- Ag2MgSiTe4 (space group Ama2, orthorhombic): DFT-PBEsol volume 30.5 Å³ per atom
- β-Sn (space group I41/amd): PET-MAD-S 1.6 (machine-learned potential) volume 27.6 Å³ per atom [lab value: volume 27.06 Å³/atom (298 K, diffraction)]